compound, symmetry, functional, result, lab value
Ti6ZnSb, P-6m2, GGA-PBEsol, computed band gap 0.00 eV, -
Co(ClO₄)₂ (cobalt diperchlorate), "R3̄, No. 148", r²SCAN, rigidity modulus 14 GPa; Young's modulus 31 GPa, -
Co₂MgSc₃, "P4/mmm, No. 123", r²SCAN, minimum swap energy ΔE_swap over pairs of unlike atoms 1.21 eV, -
Ga₄Bi₂O₉, "Pbam, No. 55", HSE, computed lowest direct bandgap 4.22 eV, band gap 2.75 eV (powder)